Simulation summary

Formula	Space group	System	Method	Remark	Calculated band gap E$_{g}$ [eV]	experiment
Ca$_{2}$Au$_{3}$Sb	Pmm2, no. 25	-	r²SCAN	-	0.00	-
BiMnO$_{3}$	C2/c, no. 15	-	r²SCAN+U	-	0.31	band gap 0.9 eV (monoclinic distorted perovskite, powder, soft X-ray emission and absorption)
ZnInPTe	R3m, no. 160	-	HSE	-	1.33	-
Pd$_{5}$Al$_{6}$	Immm, no. 71	-	r²SCAN	-	0.00	-
LaNi$_{2}$Si$_{2}$	I4/mmm, no. 139	-	GGA-PBEsol	-	0.00	-
Mg$_{2}$Nb$_{2}$VO$_{8}$	C2/c, no. 15	-	HSE	-	1.82	-
Ho$_{4}$Zr$_{3}$O$_{12}$	P-1, no. 2	-	HSE	4f levels left out	5.84	-
Sc$_{30}$Ta$_{6}$(CN)N$_{35}$	Cm, no. 8	NSP calculation	r²SCAN	-	0.00	-